Computed values

EAM (force field) gives trigonal Co7Pd3 (No. 156) a mean atomic volume of 12.4 Å³ per atom.
LDA predicts that a free-standing 2D crystal of Sn4S5Se3 has a theoretical E_g^dir of 0.938 eV.
PBE predicts that natrite (sodium carbonate) (-1.5% biaxial strain parallel to (001)) has a unit-cell parameter a of 8.824 Å, a lattice constant b of 5.260 Å, a unit cell dimension c of 6.238 Å, a ρ of 2.486 g/cm3, a ⟨d_NN⟩ of 1.681 Å and a minimum first-shell distance around O of 1.300 Å. When Na2CO3 (C2/m) is measured, a = 8.905, b = 5.237, c = 6.045 Å (on the paper's own axes). When unstrained Na2CO3 (monoclinic, C2/m) is measured, the density is 2.533 g/cm³ (293 K).
PBE+D3(BJ) gives monoclinic GaB5N3Sb3 (No. 5) a formation enthalpy of 0.20 eV per atom.
PBEsol predicts that tetragonal W2MoPd3Si3 (No. 107) has a formation enthalpy of -0.10 eV per atom.
PET-MAD-S 1.6 (machine-learned potential) predicts that beta-silicon nitride (No. 176) (initial space group P63/m) has an energy difference ΔE with respect to the I-43d phase of -93.16 meV atom⁻¹.
PBEsol gives orthorhombic ZrTiSi4 (No. 38) (-0.5% biaxial strain parallel to (001)) a density of electronic states g(E) within roughly 0.2 eV on either side of the Fermi level of 0.233 states/eV per atom.
PBEsol predicts that orthorhombic Ga4P2AsSb (No. 25) has a formation enthalpy of -0.26 eV per atom.
PBE+D3(BJ) gives monoclinic Mo4Se5Te3 (No. 6) (-1% biaxial strain parallel to (001)) (remark: without LO-TO splitting) a highest phonon wavenumber at q = 0 (without LO–TO splitting) of 333 cm^-1.
LDA gives trigonal Ta2NbN3 (No. 156) a theoretical band gap of 0.00 eV.
SevenNet-0 (machine-learned potential) predicts that Hf2N2O (C2/c) (-3% biaxial strain in the (001) plane) has a strain energy per atom of 25.18 meV atom⁻¹ and a mean in-plane stress σ_∥ (positive = tensile) of -10.61 GPa.
WC gives cubic cuprous oxide (No. 224) (+2.4% biaxial strain parallel to (001)) a theoretical E_g^dir of 0.403 eV. As measured, unstrained Cu2O (cuprite, Pn-3m) has a band gap of 2.1 eV.